crystal & symmetry & system & theory & remark & result & experiment \\
\hline
Al3PAsBi & Imm2 & - & LDA & doubtful & hole conductivity effective mass (directional harmonic mean) 0.188 m0 & - \\
Ti6IrAu & Pm-3 & +3% uniaxial strain along [001], other dimensions held & PBE & - & calculated electronic band gap 0.00 eV & - \\
calcium bismuth nickel oxide Ca3BiNiO6 & C2/c, No. 15 & - & r2SCAN & - & maximum site-projected spin moment 1.020 μB & - \\
niobium vanadium oxide NbVO4 & Cmmm, No. 65 & - & PBE & - & mean density of states in a window of roughly ±0.2 eV centred on EF 0.558 states/eV per atom; spin polarization P close to the Fermi level 84.37 %; maximum site-projected spin moment 1.598 μB & - \\
ordered Ge0.5Si0.5O2 & Cmmm, No. 65 & - & PET-MAD-S 1.6 (machine-learned potential) & without LO-TO splitting & ω_max(Γ) 888 cm^-1 & - \\
copper nickel oxide CuNi2O4 & Fd-3m, No. 227 & - & PET-OMat-S (machine-learned potential) & - & cell volume per atom 10.1 Å^3/atom & - \\
aluminum tantalum oxide AlTaO4 & Cmc21, No. 36 & +1.5% (001) biaxial strain & PBEsol & - & strain energy 4.975 meV atom⁻¹; mean in-plane stress (negative in compression) 4.675 GPa & - \\
AuCu3-type ScGa3 & - & - & PBE & - & crystal density 6.012 g/cm^3; avg. NN distance rNN 2.917 Å; cell parameter a 4.125 Å; avg. NN distance at the Ga site (12 neighbors) 2.917 Å & a = 4.092 Å (cubic AuCu3-type, powder X-ray diffraction) \\
Nb2N & P-3m1 & - & PET-OMat-S (machine-learned potential) & without LO-TO splitting & ω_max(Γ) 523 cm^-1 & - \\
lead titanium tantalum oxide Pb2TiTaO6 & P4/mmm, No. 123 & - & vdW-DF-cx & - & calculated electronic band gap 0.00 eV & - \\
ordered Ga0.5Al0.5N & Pmc21, No. 26 & at the lattice parameters of InAlN2 & PBEsol & - & lowest zone-center optical phonon frequency (negative if imaginary) 141.3 cm^-1 & - \\
neodymium yttrium lutetium oxide NdYLu2O6 & R32, No. 155 & - & HSE06 & - & net spin moment 0.30 μB/atom & - \\